First-principles data

AgCs2F6 in I4/mmm / HSE06 / ΔHf -1.8 eV atom⁻¹
ordered CdI0.5Cl1.5 in P-3m1 / HSEsol / magnetization M 0.0 Bohr magnetons per atom
FeVB3 in Cmcm / r²SCAN / magnetization M 0.0 Bohr magnetons per atom
MnZn3 in P4/mmm / PBE / maximum local magnetic moment 2.92 μ_B / magnetisation μ0M 0.00 T / magnitude of the spin polarization at the Fermi level 0.0 % / energy by which FM order is favored over the best competing order -54 meV per magnetic atom [measured: MnZn3 (α): ordered moment 2.5 μB (for Mn, neutron diffraction)]
TlGd3B4 in P-6m2 / r²SCAN / ΔHf -0.5 eV atom⁻¹
YZnScO4 in R3m / HSE06 / cell volume per atom 13 Å^3/atom
ZnCs3Cl5 in I4/mcm / r²SCAN / cell volume per atom 35 Å^3/atom [measured: volume 34.39 Å³/atom (292 K, diffraction)]
MnCsSbAs in I4/mmm / r²SCAN / ΔHf -0.5 eV atom⁻¹
Ta4V3 in P6/mmm / r²SCAN / shear modulus 60 GPa / Young's modulus of elasticity 165 GPa
Cu5F14 in P-1 / r²SCAN / ΔHf -1.7 eV atom⁻¹
Zr2LaKS6 in C2/m / r²SCAN / shear modulus 15 GPa / Young's modulus of elasticity 37 GPa
Fe2V2O5F3 in Pm / r2SCAN+U / ΔHf -2.4 eV atom⁻¹
TaFe2LiO6 in Fdd2 / r2SCAN+U / maximum local magnetic moment 3.96 μ_B / magnetisation μ0M 0.00 T / energy by which FM order is favored over the best competing order -5 meV per magnetic atom
Ge2SbTe2 in R3m / r²SCAN / high-frequency dielectric constant ε∞ (r2SCAN) 35.64
SnTiS3 in P21/c / r2SCAN+rVV10 / mass density 3.87 g/cm3 / decomposition energy ΔEd (compound minus competing phases) 26 meV/atom / energy of cohesion 4.61 eV atom⁻¹
Fr2TeAt6 in P-3m1 / HSE06 / calculated energy gap 1.3 eV
PbCdSr2 in Fm-3m / r²SCAN / mass density 6.12 g/cm3 / decomposition energy ΔEd (compound minus competing phases) 2 meV/atom / energy of cohesion 2.46 eV atom⁻¹ / DOS at EF 0.09 per eV per atom
ZrBeN2 in P3m1 / HSE06 / calculated energy gap 3.0 eV
potassium tetrahydroborate in P42/nmc / HSE06 / calculated energy gap 7.4 eV
caesium perbromate in I41/amd, compare: mixture / LDA / volume V calculated within the local density approximation (LDA) 18.18 Å^3/atom / E_form calculated within the LDA -0.635 eV atom⁻¹ [measured: volume 20.42 Å³/atom (diffraction)]
Mn2Na2OS2 in I4/mmm / r²SCAN / mass density 3.29 g/cm3 / decomposition energy ΔEd (compound minus competing phases) 24 meV/atom / energy of cohesion 3.91 eV atom⁻¹
MnVGe2 in P21 / r²SCAN / magnetization M 0.0 Bohr magnetons per atom
Fe3Ca2Sr3O12 in P1 / r2SCAN+U / maximum local magnetic moment 3.28 μ_B / magnetisation μ0M 0.57 T / magnitude of the spin polarization at the Fermi level 100 % / energy by which FM order is favored over the best competing order 8 meV per magnetic atom
TcAlB in Cmcm / r²SCAN / mass density 6.79 g/cm3 / decomposition energy ΔEd (compound minus competing phases) 87 meV/atom / energy of cohesion 5.76 eV atom⁻¹ / DOS at EF 0.25 per eV per atom
CoFeSi in P-3m1 / PBE / ΔHf -0.4 eV atom⁻¹
InKBr2 in Pnma / G0W0 with the Bethe-Salpeter equation (from r2SCAN) / calculated optical energy gap from BSE on top of G0W0 3.71 eV / G0W0-BSE energy of the first direct exciton 3.77 eV / calculated Eb of the optical-gap exciton 0.41 eV
KTcO3 in Pm-3m / r²SCAN / maximum local magnetic moment 0.70 μ_B / magnetisation μ0M 0.00 T / magnitude of the spin polarization at the Fermi level 0.0 % / energy by which FM order is favored over the best competing order -33 meV per magnetic atom
LTON in P212121 / HSE06+D3 / magnetization M 0.0 Bohr magnetons per atom
Rb2TcI6 in Fm-3m / r²SCAN / ΔHf -0.9 eV atom⁻¹
ordered SmMg1.5Cd0.5 in P-3m1 / PBEsol / ΔE(f → empty bands) in the Hubbard-I limit 5.5 eV
Cs3OCl in R-3 / HSE06 under pressure (with r2SCAN's cells and pressures) / dE_g/d(ln V) (HSE06) -3.83 eV / volume deformation potential aV of the smallest direct HSE06 gap -4.33 eV
strontium iodate in P-3c1 / HSE06 / calculated energy gap 5.3 eV